Computed values

According to DFT (r2SCAN), the (213) tetragonal SnGe2Si surface in I-42d, tetragonal (remark: may be polar) has a surface energy of 1.11 J m-2.
At the DFT (r2SCAN) level, the (001) orthorhombic WTa surface in Cmmm, orthorhombic shows a surface energy of 3.10 J m-2.
At the DFT (r2SCAN) level, monoclinic Ga2Ba4O7 in P21/c, monoclinic shows a calculated energy gap of 4.13 eV.
According to HSEsol, tetragonal Ga8Be15HgCu8Te32 in P-4, tetragonal has a formation energy from the elements of -0.43 eV/atom.
According to DFT (r2SCAN), monoclinic SnHf3O8 in P2, monoclinic has a clamped-ion permittivity ε∞ computed with the r2SCAN functional of 4.32.
At the DFT (r2SCAN) level, TlTaO4 in P2/c shows a total magnetic moment per atom of 0.00 μB per atom.
According to RPBE, the (100) monoclinic SnPt2BaSb surface in P21/m, monoclinic has a ΔE_CO* (RPBE) of -1.057 eV.
According to r²SCAN+rVV10, the (0001) rhombohedral IrCa surface in R-3m, rhombohedral has a surface energy of 0.29 J m-2.
At the the study of doping limits (r²SCAN+rVV10, against HSE06's band edges) level, orthorhombic InSbO4 in Cmmm, orthorhombic shows a p-type doping limit above the VBM of 1.89 eV and an n-type pinning energy below the CBM of -1.26 eV.
At the DFT (PBEsol) level, hexagonal In3CuZr5 in P-62m, hexagonal shows a shear modulus G of 47 GPa and a modulus of elasticity of 123 GPa.
At the an optimally tuned hybrid (PBE-based) level, orthorhombic AlZn2O2N in Cmc21, orthorhombic shows a tuned short-range exact-exchange admixture of 28.1 % and a mean-square spread of the Wannier orbital chosen for optimal tuning of 1.35 Å².
According to DFT (r2SCAN), orthorhombic CrNiO4 in Cmcm, orthorhombic has a largest atomic magnetic moment of 1.57 μB, a saturation magnetization of 0.00 T and a magnetic energy difference ΔE = E_other − EFM (lowest-energy other order) of -15 meV per magnetic atom.
At the DFT (r2SCAN) level, the (111) tetragonal Ga2Mn surface in P4/mmm, tetragonal shows a WF of 4.48 eV.
According to r²SCANh, scheelite-type BaMoO4 in I41/a has a calculated smallest valence-to-conduction band separation at the same k-point of 5.44 eV, a volumetric mass density of 4.93 g/cm³ and an energy above the convex hull of competing phases of -119 meV/atom. Experimentally, it has an optical gap of 4.3 eV (scheelite, powder, solid-state synthesis at 900 C, crystallite size 154 nm, UV-Vis absorption) and a density of 4.975 g/cm³ (scheelite).
At the DFT (PBEsol) level, the (0001) surface of Ba3Pt8Tl in R3m shows a surface energy of 1.09 J m-2.
According to HSEsol, YAg16In15Se16S16 in C2 has a formation energy from the elements of -0.58 eV/atom.
At the DFT (r2SCAN) level, WCoSi in Pnma shows a formation energy from the elements of -0.30 eV/atom.
At the r²SCAN+rVV10 level, La4Bi2Te in P4/mmm shows a volumetric mass density of 6.71 g/cm³, an energy above the convex hull of competing phases of 205 meV/atom, a cohesion energy of 4.61 eV/atom and an electronic DOS g(EF) of 0.80 per eV per atom.
At the DFT (r2SCAN) level, rhombohedral Ga4Co2Tc in R-3m, rhombohedral (remark: the magnetic order is undecided) shows a largest atomic magnetic moment of 1.09 μB, a saturation magnetization of 0.00 T, a magnitude of the spin polarization at the Fermi level of 0.00 % and a magnetic energy difference ΔE = E_other − EFM (lowest-energy other order) of -5 meV per magnetic atom.
According to DFT (r2SCAN), hexagonal Ni6UGe4 in P-6m2, hexagonal has a volumetric mass density of 9.75 g/cm³, an energy above the convex hull of competing phases of 28 meV/atom, a cohesion energy of 4.80 eV/atom and an electronic DOS g(EF) of 0.67 per eV per atom.
At the DFT (r2SCAN) level, monoclinic NaKSi2O5 in P21/c, monoclinic shows an atomic volume of 13.5 Å^3/atom. In experiments on it, the volume is 14.52 Å³/atom (diffraction).
According to RPBE, the (0001) trigonal SnBi4Te7 surface in P-3m1, trigonal has a H adsorption energy (RPBE) of 1.13 eV.
At the RPBE level, the (001) monoclinic AlZnLa surface in C2/m, monoclinic (remark: on (001), with the saddle 0.64 eV below the gas) shows a RPBE activation energy for CO2 dissociation from the gas phase of 0.00 eV.
According to DFT (r2SCAN), orthorhombic Ni2MgLa in Pmma, orthorhombic has a total magnetic moment per atom of 0.00 μB per atom.
At the r²SCAN+rVV10 level, Mg2Cd3Se5 in Cmc21 shows a volumetric mass density of 4.73 g/cm³, an energy above the convex hull of competing phases of 10 meV/atom and a cohesion energy of 3.13 eV/atom.
According to DFT (r2SCAN), monoclinic In2Sc3Te6 in C2/m, monoclinic has a shear modulus G of 22 GPa and a modulus of elasticity of 54 GPa.
According to r²SCAN+rVV10, LaAlS3 in Pnma has a formation energy from the elements of -1.91 eV/atom.
According to r²SCANh, hexagonal MoZnN2 in P63mc, hexagonal has an atomic volume of 10.4 Å^3/atom.
According to DFT (r2SCAN), the (001) surface of Sc6Te2Se in C2/m has a surface energy of 0.86 J m-2.
According to DFT (r2SCAN), triclinic Ta7RhGa8F48 in P1, triclinic has a bulk modulus B of 6 GPa.
At the DFT (r2SCAN) level, a neutral missing Ca atom (V_{Ca}) in cubic Ag8Ca3 in Im-3m, cubic shows a vacancy-induced Δμ_tot of 0.00 μB.
According to hybrid DFT (HSE06), LiNiSbO4 in Imma has a largest atomic magnetic moment of 1.70 μB, a saturation magnetization of 0.00 T and a magnetic energy difference ΔE = E_other − EFM (lowest-energy other order) of -4 meV per magnetic atom.